GaY3O6 (space group No. 36) by SevenNet-l3i5 (machine-learned potential) -> V/N 14 A^3/atom
CsMgAgS2 (space group Cmme) by DFT (r2SCAN) -> V/N 28 A^3/atom
InAl3P3Sb (space group Pmm2) by hybrid DFT (HSE06) -> V/N 24 A^3/atom
ordered Ba0.5Sr0.25Ca0.25S (space group No. 65) by DFT (r2SCAN) -> V/N 30 A^3/atom
Al3P2As (space group No. 8) by DFT-PBEsol -> V/N 21 A^3/atom
InCuCaBa (space group No. 160) by r2SCAN+rVV10 -> V/N 35 A^3/atom
AuYSi (space group No. 186) by BEEF-vdW -> V/N 21 A^3/atom; vs measured: volume = 20.03 Å³/atom (diffraction)
Cu5Au3 (space group No. 65), at 12 GPa by BEEF-vdW -> V/N 14 A^3/atom